Ga4Sb3Se4 [P312] was studied in optB86b-vdW, where its ρ equals 4.91 g/cc and its E_compound − E_competing phases equals 60 meV per atom. β-B2O3 [Cmc21] was studied in HSE, where its formation energy per atom equals -2.47 eV/atom. Experimentally, B2O3 (phase not stated) has a formation enthalpy of -1273 kJ/mol (298 K). Within GGA-PBEsol, La3NTe [Pnma] is found to have a calculated electronic band gap of 0.00 eV. Sn [P43212] was studied in r²SCAN+rVV10, where its calculated smallest direct band-gap energy E_g,dir equals 0.30 eV. As measured, Sn (α (gray tin), Fd-3m) has a band gap of 0.0 eV (zero-gap). Within the study of doping limits (r²SCAN+rVV10, against HSE06's band edges), ordered GaSe0.5S0.5 [R3m] is found to have a p-type doping limit relative to the valence band maximum of -0.64 eV. ThTeS [P-62m] was studied in r²SCAN, where its shear modulus of elasticity equals 39 GPa and its Young's modulus (Y) equals 102 GPa. MoSi7Se8S7F [P1] was studied in HSE, where its calculated electronic band gap equals 2.44 eV. Cr2Mo3O12 [R-3c] was studied in r²SCAN+U, where its ρ equals 3.35 g/cc and its E_compound − E_competing phases equals -20 meV per atom. Zr2O3Te [Pca21] was studied in r²SCAN+rVV10, where its B_0 equals 73 GPa. Ga3AsS3 [Pmn21] was studied in r²SCAN, where its B_0 equals 41 GPa. Cu3Ta4O12 [R3c] was studied in r²SCAN, where its formation energy per atom equals -2.37 eV/atom. Within r²SCAN, MoReSi3 [I4mm] is found to have a shear modulus of elasticity of 57 GPa and a Young's modulus (Y) of 159 GPa. Within r²SCAN, ZnSiAs2 [Pmc21] is found to have a net magnetization of 0.00 Bohr magnetons per atom. Within r²SCAN, Ni3CuAl6 [P3m1] is found to have a formation energy per atom of -0.56 eV/atom. Ag14ZnSn [Amm2] was studied in r²SCAN, where its net magnetization equals 0.00 Bohr magnetons per atom. Er2SiO5 [C2/c] was studied in r²SCAN, where its atomic volume equals 12.5 A^3/atom. Experimentally, Er2SiO5 (P21/c) has a volume of 12.28 Å³/atom (diffraction).